Computed values

crystal	symmetry	system	observed	functional	remark	work function [eV]
monoclinic VMoO₅ (vanadium molybdenum oxide)	Cm, #8	(010)-oriented surface, t_film = 5.6 Å	-	hybrid DFT (HSE06)	-	5.5
SnO2	-	In substituting for Sn in a sheet, 1 in 12	-	DFT-LDA	-	8.5
Zr2Pt2Ga	C2/c	(010) surface, 8.4 Å film	-	vdW-DF2	-	4.2
monoclinic V₂Se₃ (vanadium selenide)	P2₁/m, #11	(010)-oriented surface, t_film = 8.2 Å	-	DFT (r2SCAN)	-	5.0
tetragonal intermetallic TaPdZn₂(110) surface	P4/mmm, #123	t_film = 8.1 Å	-	hybrid DFT (HSE06)	-	4.4
intermetallic Pt₄In	-	(100)-oriented film, t_film ≈ 9 Å, surface ∥ parent {310}_cubic, outermost Pt → Ni	-	hybrid DFT (HSE06)	doubtful	4.4
hexagonal intermetallic SrPtZn(11-20) surface	P-6m2, #187	t_film = 6.5 Å	-	r2SCAN+rVV10	-	3.4
Co	P6/mmm	(0001) surface, 10.4 Å film	Co (hcp, P63/mmc): work function 5.1 eV ((0001) face, 300 K, photoemission)	hybrid DFT (HSE06)	doubtful: the run may have ended in a false, metastable or unconverged electronic or spin state	4.1
S1 Sn1 Te3 Zr1	-	two-dimensional crystal	-	DFT (r2SCAN)	doubtful	5.3
cubic intermetallic ScAgZn₂(110) surface	Fm-3m, #225	t_film = 9.0 Å	-	DFT-LDA	-	4.2
tetragonal intermetallic YPdAuAg(100) surface	I-4m2, #119	t_film = 8.3 Å	-	DFT (r2SCAN)	-	3.8
hexagonal ZrTiB₄ (zirconium titanium boride)	P6/mmm, #191	(11-20)-oriented surface, t_film = 4.6 Å	-	DFT (r2SCAN)	-	4.2
tetragonal intermetallic ZrNi₂In₅(100) surface	I4/mmm, #139	t_film = 4.3 Å	-	DFT (r2SCAN)	-	4.1
rutile MoO₂(110) surface	-	t_film = 6.9 Å	MoO2 (P21/c): work function 5.9 eV (photoemission spectroscopy)	HISS	-	6.2
monoclinic intermetallic Sr₂Pt₂Al₃(001) surface	C2/m, #12	t_film = 12.9 Å	-	hybrid DFT (HSE06)	-	3.2
ZrSi2-type HfGe₂(100) surface	-	t_film = 9.5 Å	-	BEEF-vdW	doubtful: the cell's symmetry or starting geometry may have kept it from a lower structure	4.6
tetragonal intermetallic Sr₂PdIn₂Sn₄(101) surface	I4/mmm, #139	t_film = 11.4 Å	-	DFT (r2SCAN)	-	3.8
rhombohedral ScMoO₂ (scandium molybdenum oxide)	R-3m, #166	(10-10)-oriented surface, t_film = 4.4 Å	-	DFT (PBEsol)	-	4.0
intermetallic SrAuBi₂	-	(100)-oriented film, ~7 Å thick, indexed on the ordered crystal's axes, outermost Sr replaced by Ca	-	BEEF-vdW	-	3.9
hexagonal intermetallic MnPt₃(0001) surface	P6₃/mmc, #194	t_film = 11.2 Å	-	DFT (r2SCAN)	-	5.2
hexagonal intermetallic TiCu₂(10-10) surface	P6₃/mmc, #194	t_film = 12.5 Å	-	hybrid DFT (HSE06)	-	3.7
In2S3	-	Cl substituting for S (site 3 of 3) in a sheet, 1 in 12	-	DFT-LDA	doubtful	4.8
tetragonal MnPdP (manganese palladium phosphide)	P4/nmm, #129	(100)-oriented surface, t_film = 5.4 Å	-	DFT (r2SCAN)	-	4.4
intermetallic Rh₅Ni	-	(110)-oriented film, t_film ≈ 8 Å, surface ∥ parent {100}_cubic, outermost Ni → Co	-	DFT (PBEsol)	-	5.2
orthorhombic intermetallic BaZnIn₄(110) surface	Cmcm, #63	t_film = 9.0 Å	-	DFT (PBEsol)	-	3.3
Au4Zn	R-3m	(10-11) surface, 5.0 Å film	-	DFT (PBEsol)	-	4.9
RuAsTe	P21/c	(001) surface, 11.7 Å film	-	optB88-vdW	doubtful	4.8
orthorhombic Ti₃AlO (titanium aluminum oxide)	Cmcm, #63	(110)-oriented surface, t_film = 5.8 Å	-	hybrid DFT (HSE06)	-	3.5
monoclinic S4 Se4 Sn3 Ta1	Pm, #6	two-dimensional crystal, 1-layer slab	-	rVV10	doubtful	5.7
tetragonal intermetallic BaAu₂GaAl(100) surface	I-4m2, #119	t_film = 8.9 Å	-	WC	-	3.4
tetragonal MgZrSb (magnesium zirconium antimonide)	I4/mmm, #139	(001)-oriented surface, t_film = 7.4 Å	-	DFT (r2SCAN)	-	3.4
Co3Pt	I4/mmm	(100) surface, 7.2 Å film	-	DFT (r2SCAN)	-	4.6